Simulation summary

compound & space group & system & theory & remark & atomic volume [Å^3/atom] & lab value \\
\hline
NiAs-type titanium monoantimonide & - & - & GGA-PBE & - & 22 & volume 22.91 Å³/atom (diffraction) \\
InGaAlSb$_3$ & Imm2 & -1% uniaxial strain along [001] & PET-MAD-S 1.6 (machine-learned potential) & - & 31 & - \\
rutile niobium dioxide & - & at 9 GPa & r²SCAN & - & 11 & NbO2 (I41/a) at ambient pressure: volume 11.72 Å³/atom (diffraction) \\
ScNi$_6$AsP$_3$ & P$\bar{6}$m2 & +1.2% uniaxial strain along [0001] & WC & - & 12 & - \\
chalcopyrite CuTlSe$_2$ & - & +0.75% biaxial strain in the (001) plane & MACE-MPA-0 (machine-learned potential) & - & 27 & unstrained CuTlSe2 (I-42d): volume 24.81 Å³/atom (diffraction) \\
ZnTeCl & P21/m & - & PBE+D3(BJ) & doubtful: it relaxed to a cell whose proportions differ from the given one's by over 8% & 27 & - \\
Cu$_3$TaAs$_2$I$_2$ & Cmm2 & at 1.5 GPa & PET-MAD-S 1.6 (machine-learned potential) & - & 24 & - \\
TaWMo$_2$Si$_8$ & Pmmm & +1.5% biaxial strain in the (100) plane & r²SCAN & - & 14 & - \\
Mg$_2$Cu$_3$O$_5$ & Imm2 & - & SevenNet-0 (machine-learned potential) & - & 11 & - \\
Zr$_2$Nb$_3$CN$_4$ & Immm & -3% biaxial strain in the (001) plane & MACE-MPA-0 (machine-learned potential) & - & 11 & - \\
CTiO4 & Pmn21 & - & SevenNet-l3i5 (machine-learned potential) & - & 14 & - \\
silica & P6$_2$22 & - & GGA-PBE & - & 14 & volume 13.23 Å³/atom (diffraction) \\
W$_4$Ag$_3$ & Fmm2 & -4.5% uniaxial strain along [001] & GGA-PBE & - & 16 & - \\
Ni$_2$Cu$_5$ & C2/m & +1.2% biaxial strain in the (001) plane & CHGNet 0.3.0 (machine-learned potential) & - & 12 & - \\
Ag3AuCu2Sn2 & Amm2 & -1.5% biaxial strain in the (001) plane & GGA-PBEsol & - & 17 & - \\
ordered Mg$_{0.75}$Zn$_{0.25}$O & P3m1 & -1.5% biaxial strain in the (11-20) plane & rigid-ion Morse (force field) & - & 12 & - \\